Calculated properties

compound; space group; case; method; result; experiment
Ga2Pd2Sc; P-3m1; -; DFT (PBEsol); average volume per atom 17.3 Å3/atom; -
Al3Ga4N7; R3m; -; DFT (PBEsol); "polycrystalline transverse sound velocity 4.733 km/s; Debye temperature from elastic constants 704.3 K"; -
Au3Zn; I4/mmm; -; vdW-DF3-opt2; average volume per atom 16.7 Å3/atom; Au3Zn (Cmce): volume 16.26 Å³/atom (diffraction)
CoInNi2Sb; P3m1; -; DFT-LDA; D(E) averaged from about 0.2 eV below to about 0.2 eV above EF 0.734 states/eV per atom; -
AsBi3Y4; Cmmm; -; PET-MAD-S 1.6 (machine-learned potential); Debye temperature from elastic constants 225.9 K; -
ZrPtS3Te; P3m1; -1% biaxial strain in the (0001) plane; r2SCAN+D3(BJ); εzz (z normal to the (0001) plane) 0.810 %; -
Ga2Pt3Sr; P6/mmm; -; HISS; bulk modulus B 144 GPa; -
Ga2Se2Te; R-3m; (0001) plane strained biaxially by +1%; SCAN; D(E) averaged from about 0.2 eV below to about 0.2 eV above EF 0.279 states/eV per atom; -